Computed values

At the SOGGA level, MgCdSe2 (P-4m2, No. 115) shows a calculated smallest direct gap of 1.443 eV.

According to WC, HfZr2Ti3Al6 (C2/m, No. 12) has a density of states within about 0.4 eV of the Fermi level of 0.818 states/eV per atom.

At the MACE-MPA-0 (machine-learned potential) level, Cs3AuBr2 (I4/mmm, No. 139) shows an elastic constant C44 of 1.85 GPa, a Poisson's ratio (Hill average) of 0.308, a longitudinal speed of sound in a polycrystal of 1.762 km/s, a transverse speed of sound in a polycrystal of 0.928 km/s and an elastic Debye temperature of 84.35 K.

At the PET-OMAD-S (machine-learned potential) level, AgScS2 (P3m1, No. 156) shows a formation energy of -1.26 eV per atom.

According to PET-OMat-S (machine-learned potential), BeHg2Se2Te (Imm2, No. 44) has a formation energy of -0.30 eV per atom.

At the PBEsol+U level, CuBSSe (Cc, No. 9) shows a hole mass (harmonic mean over directions) of 0.324 m_e, a shear modulus (Hill average) of 55.58 GPa, a Young's modulus (Hill average) of 142.1 GPa, a Poisson's ratio (Hill average) of 0.279 and a longitudinal speed of sound in a polycrystal of 6.007 km/s.

When In0.5Ga0.5N (alloy, wurtzite, P63mc) is measured, the band gap is 1.75 eV (film, 295 K, optical absorption). According to MGGAC, InGaN2 (P-4m2, No. 115) (at a pressure of 20 GPa) has a calculated smallest direct gap of 1.229 eV.

According to DFT (LDA), Ga3Al3P2As4 (P3m1, No. 156) has a volume of 21.4 Å³ per atom.

At the DFT-PBEsol level, TiMnSn2O8 (Immm) shows a bulk modulus of 212 GPa.

At the PET-OMAD-S (machine-learned potential) level, Y2CS (R3m) (remark: without LO-TO splitting) shows a highest zone-center phonon frequency of 480 cm⁻¹.

At the DFT (LDA) level, Sc2S2Te (Immm, No. 71) shows a hole mass (harmonic mean over directions) of 0.261 m_e.

At the DFT-r2SCAN level, Cr5NiPt2N2 (I4/mmm, No. 139) shows a net magnetic moment of 1.36 μB per atom.

At the PET-MAD-S 1.6 (machine-learned potential) level, Y3AuAl3Ge2 (P-62m, No. 189) shows a shear modulus (Hill average) of 45.77 GPa, a Young's modulus (Hill average) of 116.3 GPa, an elastic constant C11 of 124.5 GPa, an elastic constant C12 of 64.07 GPa, an elastic constant C13 of 50.90 GPa and an elastic constant C33 of 183.4 GPa.

At the DFT-PBEsol level, BaMgAl3 (I-4m2) shows a lowest optical phonon at the zone centre (negative if imaginary) of 107.1 cm⁻¹, a resistivity from phonons at 300 K (in the basal plane) of 18.22 μΩ cm, a resistivity from phonons at 300 K (along c) of 36.47 μΩ cm, an electron-phonon coupling constant λ of 0.292 and an electrons' mean free path at 300 K of 10.71 nm.

At the DFT-PBEsol level, PbTi2O5 (Pmmn) shows a volume of 13.7 Å³ per atom.

According to rev-vdW-DF2, Pt4S3Se5 (P3m1, No. 156) (ε_biax = +3% in the (0001) plane, all other strains zero) has a density of states within about 0.4 eV of the Fermi level of 0.218 states/eV per atom.

When unstrained Sr2InTaO6 (P21/c) is measured, the band gap is 3.84 eV (powder, diffuse reflectance). According to evGW0@r²SCAN, Sr2InTaO6 (Fm-3m, No. 225) (using the Sr2FeTaO6 cell parameters) has a calculated band gap of 6.92 eV.

According to DFT-r2SCAN, NaAg3HfS4 (P-43m, No. 215) (remark: without LO-TO splitting) has a highest zone-center phonon frequency of 368 cm⁻¹.

At the G0W0+BSE level, RbCsSc2S4 (P-6m2, No. 187) shows a binding energy of the lowest direct exciton of 0.577 eV, an energy of the lowest bright exciton of 3.514 eV and a refractive index at 589 nm with excitons of 2.453.

According to BEEF-vdW, Cs2BaCd2Se4 (C2/m, No. 12) (+2.4% axial strain in the [100] direction) has a volume of 38.2 Å³ per atom.

According to DFT (LDA), HgCd2S2Se (I-4m2, No. 119) has a calculated smallest direct gap of 0.159 eV.

In experiments on unstrained TiGe2 (Fddd), the volume is 15.97 Å³/atom (diffraction). At the DFT-PBEsol level, C54 titanium digermanide (Fddd, No. 70) (biaxial ε_∥ = +1%, (100) plane) shows a volume of 15.7 Å³ per atom.

Experimentally, SrAgAs (P63/mmc) has a volume of 24.55 Å³/atom (diffraction). According to DFT (LDA), SrAgAs (P63/mmc, No. 194) has a volume of 23.3 Å³ per atom.

According to rev-vdW-DF2, Zr2Ge (I4/mcm, No. 140) has a lowest optical phonon at the zone centre (negative if imaginary) of 123.2 cm⁻¹.

According to DFT (LDA), Nb3WS8 (R-3m, No. 166) (remark: doubtful: it includes the strain energy of another functional's geometry) has an energy of mixing from NbS2 and WS2 in the R-3m structure of 5.018 meV/atom.

In the lab, unstrained BaSi2 (P-3m1) shows a volume of 25.20 Å³/atom (diffraction). At the HSEsol level, trigonal BaSi2 (P-3m1) (+1.5% biaxial strain in the (10-10) plane) shows a volume of 25.3 Å³ per atom.

According to SevenNet-l3i5 (machine-learned potential), PdIrGe2 (Pmc21, No. 26) has a volume of 16.4 Å³ per atom.

According to DFT-r2SCAN, SnSi3Ge6 (Cm, No. 8) has a mean distance from Ge to its 4 nearest neighbours of 2.453 Å and a mean distance from Si to its 4 nearest neighbours of 2.450 Å.

According to Stillinger-Weber (force field), Cd3HgS2Se2 (R3m) (+3% biaxial strain in the (10-10) plane) (remark: without LO-TO splitting) has a highest zone-center phonon frequency of 349 cm⁻¹.

Measurements on unstrained SiC (R3m) find a volume of 10.33 Å³/atom (diffraction). According to AM05, carborundum (SiC) (P3m1, No. 156) (+3% axial strain in the [11-20] direction) has a volume of 10.5 Å³ per atom.

According to rMS-RPBEl, Ca2PtO4 (Cmmm, No. 65) has a formation energy of -1.87 eV per atom.

According to DFT-HSE06, PdNiSi2 (P4/mmm) (remark: doubtful: it includes the strain energy of another functional's geometry) has a formation energy of -0.31 eV per atom.